Calculated properties

Experiment gives unstrained Au (Fm-3m) a plasma energy of 9.01 eV (unscreened Drude value), a plasma energy of 9.02 eV (Drude fit to measurements, epsilon infinity taken as 1) and a plasma energy of 9.03 eV (Drude fit by eye to infrared optical constants). With r²SCAN+SOC, we obtain for cubic Au (gold) (space group Fm-3m) (+1.5% uniaxial strain along [001]) an electronic density of states near the Fermi level (within about 0.2 eV) of 0.281 states/eV per atom, a Fermi velocity averaged over the Fermi surface of 13.57 10⁵ m/s, an intraband plasma frequency ω_p (isotropic average) of 8.912 eV, an in-plane Drude plasma frequency of 8.912 eV, an unscreened plasma frequency along c of 8.912 eV and a (ρλ)_avg over directions of 8.489 10⁻¹⁶ Ω m².